Computed values

caesium hexachloroniobate(V) (CsNbCl6) [P6_3mc] was studied in DFT-PBE, where its net magnetic moment μ equals 0.0 μ_B/atom.

Within DFT-r2SCAN, Bi2ThO4F2 [C2/m] is found to have a V/N of 16 Å³ per atom.

Within r²SCANh, CsFe(CO3)2 [R-3] is found to have a V/N of 14 Å³ per atom.

BaRhSbF [P4/nmm] (face: (0 0 1)) was studied in PET-OMat, on slabs that it relaxed and DFT didn't, where its ⟨γ⟩_Wulff (MLIP-only slab relaxation) equals 0.47 J m-2, its A_hkl/A_total of the dominant {hkl} form in the Wulff construction (MLIP-only slab relaxation) equals 51 %, its equilibrium morphology flatness (slabs optimized with a machine-learning force field alone) equals 1.12, its elongation of the equilibrium crystal habit, based on surface slabs optimised with a machine-learned potential alone equals 1, its Wulff shape sphericity from slabs relaxed only with a machine-learned potential equals 0.90 and its {001} facet fraction in the Wulff construction (MLIP-relaxed slabs, no DFT relaxation) equals 11 %.

Within DFT-r2SCAN, 6H-perovskite Ba3InRu2O9 is found to have a site magnetic moment (max.) of 1.37 Bohr magnetons, a spontaneous magnetization of 0.00 T and an energy gain of the FM state over the most stable alternative spin configuration of -10 meV per magnetic atom.

KCoMnF7 [P-1] was studied in r²SCAN+U, where its spin polarisation of the current along its most favourable direction equals 0.0 %, its largest altermagnetic band splitting equals 0.00 eV and its average AM spin splitting equals 0.000 eV.

BaRu2O6 [F222] was studied in DFT-r2SCAN, where its V/N equals 14 Å³ per atom.

Within DFT-r2SCAN, Sm2Rh2In [P4/mbm] (element: H) (remark: 4f levels left out) is found to have a mean binding energy of hydrogen in the interstices of 0.51 eV atom⁻¹, a volume expansion upon H insertion of 6.0 %, an inserted H per f.u. of 2, an E_hull of the H-filled phase (that phase excluded from the hull) of 48 meV/atom and a hydrogen-induced volume expansion per H atom of 3.3 Å³.

Within DFT-HSE06, YbZrF6 [Fm-3m] is found to have a computed VBM–CBM gap of 1.9 eV.

Ruddlesden-Popper distrontium stannate [I4/mmm] was studied in r²SCANh, where its computed VBM–CBM gap equals 4.5 eV. As measured, Sr2SnO4 (Cmce) has an optical gap of 4.6 eV (roughly, at an unstated temperature, by optical absorption).

perovskite gadolinium scandium oxide was studied in DFT-PBE, where its density equals 6.52 g cm⁻³, its ΔE vs. competing phases equals 16 meV/atom and its cohesion energy equals 6.93 eV atom⁻¹. When it is measured, the density is 6.638 g/cm³ (perovskite, from unit-cell volume).

sodium zinc antimonide (NaZnSb) [P6_3/mmc] was studied in HSEsol, where its V/N equals 25 Å³ per atom. Experimentally, NaZnSb (P4/nmm) has a volume of 24.61 Å³/atom (diffraction).

VCoGe [Pnma] (ISPIN = 1) was studied in DFT-r2SCAN, where its V/N equals 13 Å³ per atom.

Within r²SCAN+rVV10, Rb2ScSbSe4 [P2/m] is found to have a V/N of 29 Å³ per atom.

Within DFT-r2SCAN, cobalt pyroborate (Co2B2O5) [P-1] is found to have a density of 4.20 g cm⁻³ and a ΔE vs. competing phases of 56 meV/atom.

In2GeP2 [Imm2] was studied in DFT-r2SCAN, where its net magnetic moment μ equals 0.0 μ_B/atom.

Within r²SCAN+U, Cs3CoFeO5 [P2_1/m] is found to have a V/N of 22 Å³ per atom.

Ho2Al7 [C2/m] was studied in DFT-PBE, where its bulk elastic modulus equals 77 GPa.

Within DFT-r2SCAN, LaHf4Zn8 [P6/mmm] is found to have a V/N of 18 Å³ per atom.

Within DFT-r2SCAN, Cr4MnGaSi2 [I4/mcm] is found to have a V/N of 13 Å³ per atom.

Within DFT-r2SCAN, GaRuO4 [P2/c] is found to have a net magnetic moment μ of 0.0 μ_B/atom.

KMnO2 [Pnma] was studied in r²SCAN+U+rVV10, where its density equals 3.95 g cm⁻³.

Within DFT-r2SCAN, MnCr2VSe6 [R-3] is found to have a site magnetic moment (max.) of 4.16 Bohr magnetons, a spontaneous magnetization of 0.67 T, an absolute spin polarisation at the Fermi level of 100 % and an energy gain of the FM state over the most stable alternative spin configuration of 15 meV per magnetic atom.

AgPSe3 [C2/m] was studied in r²SCAN+rVV10, where its net magnetic moment μ equals 0.0 μ_B/atom.